Simulation summary

AuScHg2 in Fm-3m, cubic by PET-MAD-S 1.6 (machine-learned potential) → atomic volume 19.9 A^3/atom
Cs4Au6S5 in P31m, trigonal, +1.5% biaxial strain in the (0001) plane by PBEsol+D3(BJ) (remark: doubtful: it relaxed to a cell whose proportions differ from the given one's by over 8%) → calculated smallest direct gap 2.188 eV
Pt2HgS3 in P-3m1, trigonal by MACE-MPA-0 (machine-learned potential) → lowest zone-centre optic mode frequency (negative when imaginary) 50.24 1/cm
BaMoP2O8 in C2/m, monoclinic, +2% biaxial strain in the (001) plane, other dimensions held by PBEsol → magnetic moment per atom 0.17 Bohr magnetons per atom
Mg4Zn3O7 in R3m, rhombohedral, at 8 GPa by PBEsol+D3 → hole conductivity effective mass (directional harmonic mean) 1.216 mₑ
Al2PAs in R3m, rhombohedral, +1.5% biaxial strain in the (0001) plane by PET-MAD-S 1.6 (machine-learned potential) → strain energy Es 4.818 meV atom⁻¹, mean in-plane stress (negative in compression) 2.353 GPa
hafnium orthosilicate in Cmmm, orthorhombic, -1% biaxial strain in the (001) plane by PBE → lowest zone-centre optic mode frequency (negative when imaginary) 140.3 1/cm
TaNbN2 in Amm2, orthorhombic, Amm2 order with 58% unlike pairs by PET-OMAD-S (machine-learned potential) → Voigt–Reuss–Hill shear modulus 195.6 GPa, modulus of elasticity (Hill average) 484.0 GPa, isotropic Poisson ratio (VRH) 0.237, polycrystalline longitudinal sound velocity 6.949 km/s, vt (polycrystal) 4.079 km/s, θD^el 611.7 K
Ru4Pt2NiAl7 in P4mm, tetragonal, -2.4% uniaxial strain along [110] by PBEsol → electronic DOS in a window of about ±0.4 eV centered on the Fermi energy 0.452 states/eV per atom, strain energy Es 7.363 meV atom⁻¹, applied uniaxial stress (σ > 0 for tension) -7.456 GPa
bcc elemental silver by PET-OMAD-S (machine-learned potential) → atomic volume 16.7 A^3/atom; vs expt.: Ag (Fm-3m): volume = 17.06 Å³/atom (diffraction)
gallium(III) antimonide in I-4m2, tetragonal by PBE → atomic volume 24.1 A^3/atom
Mg3CuO4 in Pm-3m, cubic, -0.5% biaxial strain in the (001) plane by PET-OMat-S (machine-learned potential) → atomic volume 9.5 A^3/atom
RuW2NbO8 in Cmmm, orthorhombic by PBE (remark: doubtful) → electronic DOS in a window of about ±0.4 eV centered on the Fermi energy 0.317 states/eV per atom
PbBrI in P3m1, +1.6% biaxial strain in the (0001) plane by LDA (remark: without LO-TO splitting) → highest Γ-point phonon frequency 117 1/cm
Al2AsSb in R3m, rhombohedral, +1% biaxial strain in the (11-20) plane by PBEsol+D3(BJ) → calculated bandgap 0.46 eV
InScO3 in P6_3/mmc, hexagonal by PBE → heat of formation -2.49 eV/atom
Ti2InN in P63/mmc by PBEsol → heat of formation -1.22 eV/atom
cubic trivanadium silicide, +1% biaxial strain in the (001) plane by SevenNet-0 (machine-learned potential) → strain energy Es 2.045 meV atom⁻¹, mean in-plane stress (negative in compression) 2.464 GPa
Hf2SnSiO8 in I-4m2, tetragonal, +3% biaxial strain in the (001) plane by PET-OMAD-S (machine-learned potential) → strain energy Es 20.95 meV atom⁻¹, mean in-plane stress (negative in compression) 8.951 GPa
BaSrCrO4 in Pna2_1, orthorhombic by PBE+U → heat of formation -2.75 eV/atom
gadolinium copper oxide in I4/mmm, tetragonal by PBEsol → cell parameter a 3.858 Å, unit-cell parameter c 11.78 Å, ρ 8.371 g/cm3, average nearest-neighbour interatomic distance 2.118 Å; vs expt.: a = 3.89, c = 11.85 Å (tetragonal)
TiMoSe4, two-dimensional (2D) nanosheet, on the lattice of WMoSe4 by PBE → work function 5.45 eV
CsCl-type ruthenium monoaluminide by LDA → ρ 8.224 g/cm3, average nearest-neighbour interatomic distance 2.561 Å, cell parameter a 2.957 Å, Ru-site bond length averaged over the 8 nearest neighbours 2.561 Å; vs expt.: density = 7.87 g/cm³ (CsCl type (B2), theoretical density), a = 2.992 Å (diffraction)
orthorhombic molybdenum hemicarbide by PBEsol → atomic volume 12.2 A^3/atom
PbAs2O6 in P-31m by LDA → calculated bandgap 2.02 eV
scandium orthoaluminate in R3m, rhombohedral, +2% uniaxial strain along [11-20] by rev-vdW-DF2 → calculated smallest direct gap 4.407 eV
ZrTiGe2 in Pmmn, orthorhombic, at 6 GPa by r2SCAN → electronic DOS in a window of about ±0.2 eV centered on the Fermi energy 0.335 states/eV per atom
InScN2 in Cm, monoclinic, on the lattice of InGaN2 by PET-OMAD-S (machine-learned potential) → Voigt–Reuss–Hill shear modulus 27.82 GPa, modulus of elasticity (Hill average) 79.88 GPa
HfZr4TiN6 in Pm, monoclinic by LDA (remark: doubtful: it includes the strain energy of another functional's geometry) → heat of formation -2.16 eV/atom
PbSiGe2 in P1, triclinic, P1 order with 58% unlike pairs by PBE → electronic DOS in a window of about ±0.4 eV centered on the Fermi energy 0.150 states/eV per atom, energy difference ΔE with respect to the Cm ordered configuration 20.23 meV atom⁻¹
NbHfS3Te in P3m1, at 0.5 GPa by PBE+D3(BJ) → electronic DOS in a window of about ±0.2 eV centered on the Fermi energy 0.549 states/eV per atom
rhombohedral perovskite BiAlO3 by r2SCAN → atomic volume 11.1 A^3/atom